Simulation summary

1. Ge₂SSe₃ (space group No. 8), -3.6% (001) biaxial strain: r2SCAN+D3(BJ) average volume per atom 26.8 Å^3/atom
2. Cu3Au-type Pd₃Sn: HISS average volume per atom 15.9 Å^3/atom [experiment: volume 15.71 Å³/atom (diffraction)]
3. CoCu₂Sn₂ (space group No. 156), under an applied pressure of 16 GPa: GGA-PBEsol average volume per atom 14.4 Å^3/atom
4. Al₃GaC₂O₂ (space group No. 42), uniaxial strain ∥ [010]: +1.6%: GGA-PBEsol average volume per atom 11.5 Å^3/atom
5. Co₂HfSi₂ (space group No. 139): MACE-MPA-0 (machine-learned potential) average volume per atom 13.5 Å^3/atom
6. In₄N₂PAs (space group No. 82): vdW-DF2 average volume per atom 22.9 Å^3/atom
7. Al₄P₃As (space group No. 121), uniaxial strain ∥ [001]: +2.4%: GFN1-xTB (tight binding) average volume per atom 21.6 Å^3/atom
8. Mo₂Si₃C₅ (space group No. 160), +1% (0001) biaxial strain: PET-OMat-S (machine-learned potential) average volume per atom 11.5 Å^3/atom